First-principles data

Formula  Symmetry  Case  experiment  Theory  Remark  Result
ordered Sn0.25Si0.25Ge0.5  P3m1, No. 156  (11-20) surface, d_slab = 4.1 Å, hydrogen termination  -  PBEsol  -  theoretical VBM–CBM gap 2.49 eV
CdI2-type SnSe2  -  sheet, 5 layers thick  SnSe2 (P-3m1): electron affinity 5.18 eV (n-type)  HSE06@PBE  -  electron affinity (EA) 5.13 eV
Ga3Al2AsSb4  Imm2, No. 44  -  -  PBEsol  -  modulus of rigidity (Hill average) 31.47 GPa; Hill-averaged Young's modulus 79.33 GPa; νH 0.261; hardness (Vickers, empirical estimate) 4.751 GPa
NbWMoSi6  Fmm2, No. 42  neutral V(Si) (next to 3 Mo, 1 Nb, 5 Si and 1 W), 27-atom simulation cell  -  rSCAN  -  density of states within about 0.4 eV of the Fermi energy 0.354 states/eV per atom
Y2Sc4AlInN8  P-1, No. 2  -  -  LDA  -  mean atomic volume 11.6 Å³ per atom
ZnTiO2Cl2  Pmm2, No. 25  sheet, 3 layers thick  -  LDA+U  doubtful  electron affinity (EA) 4.99 eV
hcp Rh  -  (10-11) surface, d_slab = 12.3 Å  Rh (Fm-3m): work function 4.72 eV (thermionic)  SCAN  -  vacuum work function 5.11 eV
FeSb2  Pnnm, No. 58  (001) surface, d_slab = 6.2 Å  -  r²SCAN  doubtful  density of states within about 0.2 eV of the Fermi energy 0.786 states/eV per atom
Sr4Bi3  I-43d  neutral Bi vacancy, 28-atom cell  -  WC  doubtful: the average over energy may be far from the value at the Fermi level itself, and can even change the other way  density of states within about 0.4 eV of the Fermi energy 0.211 states/eV per atom
alpha′-Ag3In  Pm-3m  Pb substituting for In, 1 in 8  -  PBE  -  density of states within about 0.4 eV of the Fermi energy 0.324 states/eV per atom
hexagonal ZnS  -  (11-20) surface, d_slab = 5.7 Å  bulk ZnS (2H, P63mc): band gap 3.91 eV (2 K, gap at Gamma)  HSE06@PBE  -  theoretical VBM–CBM gap 3.98 eV
W3GeSi5  Fmm2, No. 42  Mo(W) (next to 1 Ge and 9 Si), on 1 of 9 sublattice sites  -  r²SCAN+SOC  -  density of states within about 0.4 eV of the Fermi energy 0.114 states/eV per atom
LiNbS3  R3c, No. 161  -  -  LDA  doubtful: it includes the strain energy of another functional's geometry  ΔEf -1.11 eV per atom
ferroelectric orthorhombic HfO2  -  (100) surface, d_slab = 5.3 Å  -  PBE  -  IP 7.25 eV
Ruddlesden–Popper Cs2CdCl4  I4/mmm, No. 139  -  volume 33.36 Å³/atom (diffraction)  PET-OMat-S (machine-learned potential)  -  mean atomic volume 35.5 Å³ per atom
MgZnSe2  R3m  -  -  PBEsol  without LO-TO splitting  ω_max(Γ) 294 cm⁻¹
Mg3SSeTe  Imm2, No. 44  (100) surface, d_slab = 8.5 Å  -  HSE06  -  IP 6.14 eV
CsSrBr3  Pnma, No. 62  (100) surface, d_slab = 8.4 Å  -  PBE+D4  -  electron affinity (EA) 2.30 eV
NaLiTaNbO6  R3  -  -  PBE  -  orientationally averaged electronic relative permittivity εr,∞ 5.109; n∞ (orientational average) 2.260; optical birefringence (extraordinary minus ordinary) -0.042
Al3B2P5  Imm2, No. 44  (100) surface, d_slab = 7.2 Å  -  PET-OMAD-S (machine-learned potential)  -  surface formation energy 1.04 J m-2
ilmenite-type MnSnO3  -  neutral V(Sn), 40-atom simulation cell  -  AM05  -  net μ_spin per cell 1.929 Bohr magnetons; largest local magnetic moment (spin contribution) 4.445 Bohr magnetons
LiAg3  I4/mmm, No. 139  Ni(Ag) (site 1 of 2), Ni doping level: 6.67%  -  PBE  -  density of states within about 0.4 eV of the Fermi energy 0.348 states/eV per atom
KTlI2  P4/mmm  -  -  PET-OMat-S (machine-learned potential)  -  mean atomic volume 40.2 Å³ per atom
ordered GaSe0.25S0.75  Pm, No. 6  -  -  PBEsol  -  a 5.312 Å; lattice parameter b 3.675 Å; c-axis length 9.339 Å
Ta3MoS6  R3, No. 146  W(Ta) (site 1 of 3), W doping level: 8.33%  -  SCAN  -  density of states within about 0.4 eV of the Fermi energy 0.497 states/eV per atom
ordered In0.5Al0.5N  P3m1, No. 156  (11-20) surface, d_slab = 8.3 Å  -  PET-OMAD-S (machine-learned potential)  -  surface formation energy 1.45 J m-2
Y4O4TeSe  Cmmm, No. 65  -  -  LAK  -  theoretical VBM–CBM gap 2.07 eV
ordered Mo0.5W0.5O3  P4mm, No. 99  -  -  PBE  -  mass per unit volume 5.382 g/cm³; average nearest-neighbor distance 1.815 Å; a 5.314 Å; mean separation ⟨d⟩ between tungsten and its 5 closest neighbors 1.875 Å; mean separation ⟨d⟩ between molybdenum and its 5 closest neighbors 1.865 Å
TiHf3NbC5  Cm  neutral Hf vacancy (site 3 of 3), 30-atom cell, from the pure elements  -  PBEsol  -  defect formation energy 9.44 eV
GeSi2N4  P2_1/m, No. 11  (010) surface, d_slab = 5.9 Å  -  PBE+D3(BJ)  -  electron affinity (EA) 4.48 eV
zircon-type LuPO4  I41/amd  neutral P-on-Lu antisite, 36-atom cell  undoped LuPO4 (I41/amd): optical gap 8.6 eV (host exciton creation energy)  PBEsol  -  theoretical maximum gap around the Fermi energy 4.535 eV; theoretical energy gap between occupied and unoccupied states 4.535 eV
BaZrAl4Si3Ge  Pm, No. 6  -  -  PBE  -  ΔEf -0.20 eV per atom